BaMnS3 (space group P63/mmc) by PBE -> atomic volume 22.2 Å^3/atom
FeTiO3 (iron titanium oxide) (space group #9) by r²SCAN+U -> atomic volume 10.7 Å^3/atom; vs experiment: FeTiO3 (R-3): volume = 10.53 Å³/atom (diffraction)
Tl3Co4F13 (thallium cobalt fluoride) (space group #139) by r2SCAN -> atomic volume 13.4 Å^3/atom
Sc2Sb (scandium antimonide) (space group #129) by r2SCAN -> atomic volume 23.2 Å^3/atom; vs experiment: volume = 23.09 Å³/atom (293 K, diffraction)
Na(NH3)NH2 (space group #31) by r2SCAN -> atomic volume 9.0 Å^3/atom
Fe2(NH3)2S3 (space group #155) by r2SCAN -> atomic volume 14.9 Å^3/atom
Ba3MgRe2O9 (space group P-3m1) by r2SCAN -> atomic volume 13.2 Å^3/atom
Rh6Al7 (space group R-3m) by r2SCAN -> atomic volume 14.0 Å^3/atom
Na2Rh3PdB4 (sodium rhodium palladium boride) (space group #21) by r2SCAN -> atomic volume 14.1 Å^3/atom
Ti2FeNiSb2 (space group P-4m2) by r2SCAN -> atomic volume 16.9 Å^3/atom
LaCo2 intermetallic (space group #191) by PBE -> atomic volume 19.2 Å^3/atom
LiB4AsS3 (space group #6), spin-unpolarized by r2SCAN -> atomic volume 15.1 Å^3/atom
KCrMo2O8 (potassium chromium molybdenum oxide) (space group #164) by r2SCAN -> atomic volume 16.1 Å^3/atom
TiGeI6 (space group R-3) by rev-vdW-DF2 -> atomic volume 38.9 Å^3/atom
KBa2Te2 (potassium barium telluride) (space group #129) by r2SCAN -> atomic volume 51.4 Å^3/atom
CaFeF4 (calcium iron fluoride) (space group #140) by r²SCAN+U -> atomic volume 12.7 Å^3/atom